Computed values

GeIrO4 (space group Cmmm); DFT-r2SCAN; elongation of the Wulff polyhedron: 1.01; equilibrium crystal shape (ECS) flatness: 1.37; relative area of the most exposed facet family in the Wulff construction: 29 %; surface energy weighted by Wulff facet area fractions: 1.644 J m-2; formation energy of a 5 nm nanoparticle: -1.150 eV per atom
CaWO$_4$ (space group P2/c, no. 13); DFT-HSE06; calculated smallest direct gap: 5.30 eV; calculated electronic band gap E$_g$ with SOC included: 5.06 eV; mass per unit volume: 6.16 g/cm3; E$_{hull}$ (compound itself excluded from the hull): 26 meV per atom; vs expt.: CaWO4 (scheelite, I41/a): density 6.1 g/cm³ (single crystal)
MgRuO$_4$ (space group I4$_1$md, no. 109), (100) surface; DFT-r2SCAN; specific surface energy: 0.52 J m-2
Th$_3$Mn$_2$Ge$_7$ (space group Cmmm, no. 65); DFT-r2SCAN; mass per unit volume: 8.97 g/cm3; E$_{hull}$ (compound itself excluded from the hull): 64 meV per atom; cohesive energy: 4.81 eV per atom; DOS(E$_F$): 0.35 per eV per atom
PbZrO4 (space group P2/c), (010) surface; HSE06, as a correction to r²SCAN+rVV10; ionization energy of the lowest-energy surface (HSE06): 7.96 eV; HSE06 electron affinity: 4.65 eV
V9Zn (space group Cmmm); DFT-r2SCAN; mass per unit volume: 6.53 g/cm3; E$_{hull}$ (compound itself excluded from the hull): 7 meV per atom; cohesive energy: 4.36 eV per atom; DOS(E$_F$): 1.40 per eV per atom
Sc$_5$O$_2$ (space group C2/c, no. 15); r²SCAN+rVV10; shear modulus of elasticity: 66 GPa; modulus of elasticity: 164 GPa
Sc$_3$BO$_6$ (space group Pnma, no. 62); DFT-HSE06; calculated smallest direct gap: 6.30 eV
Cd$_4$ZnO$_5$ (space group Cmc2$_1$, no. 36); the study of doping limits (r²SCAN, against HSE06's band edges); p-type doping limit relative to the valence band maximum: 0.43 eV
LaMoGe$_3$ (space group P6$_3$/mmc, no. 194), (21$\bar{3}$0) surface; DFT-r2SCAN; work function Φ: 4.15 eV
niccolite (NiAs); r²SCAN+rVV10; volume: 13.9 Å³ per atom; vs expt.: volume 14.07 Å³/atom (diffraction)
Sn$_6$GeO$_8$ (space group F$\bar{4}$3m, no. 216); DFT-r2SCAN; compression modulus: 38 GPa
Li$_2$PdSb (space group F$\bar{4}$3m, no. 216); r²SCAN+rVV10; total magnetic moment per atom: 0.00 μB per atom
Pd2Se3 (space group R-3m), (0001) surface; r²SCAN+rVV10; specific surface energy: 0.30 J m-2
SrLu$_2$O$_4$ (space group Pnma, no. 62); DFT-r2SCAN; formation energy per atom: -3.62 eV per atom
ScNiRu (space group Imma, no. 74), (100) surface, without spin polarization; DFT-r2SCAN; specific surface energy: 2.28 J m-2
Zn2PN3 (space group Cmc21), neutral Zn vacancy, Zn-rich; DFT-r2SCAN; formation energy E$_f$: 4.60 eV
Sr$_5$Al$_{10}$Si$_{14}$O$_{48}$ (space group P1, no. 1), (011) surface; DFT-r2SCAN (remark: may be polar); specific surface energy: 1.48 J m-2
FeSi-type CrSi; DFT-PBEsol; shear modulus of elasticity: 135 GPa; modulus of elasticity: 336 GPa; vs expt.: Young's modulus 269.78 GPa
Sn4TeSe3 (space group Pm); DFT-HSE06; calculated energy band gap: 0.86 eV
Ta2NbS6 (space group C2/m); r²SCAN+D4; compression modulus: 41 GPa
YPaO$_4$ (space group I4$_1$/amd, no. 141), (111) surface; DFT-r2SCAN; specific surface energy: 1.13 J m-2
Tl$_2$Pb$_2$Te$_3$ (space group C2/c, no. 15), (11$\bar{1}$) surface; r²SCAN+rVV10; specific surface energy: 0.33 J m-2
GeO2 (space group Ibam); DFT-r2SCAN; formation energy per atom: -1.73 eV per atom; vs expt.: GeO2 (amorphous): formation enthalpy -540 kJ/mol, or -1.87 eV/atom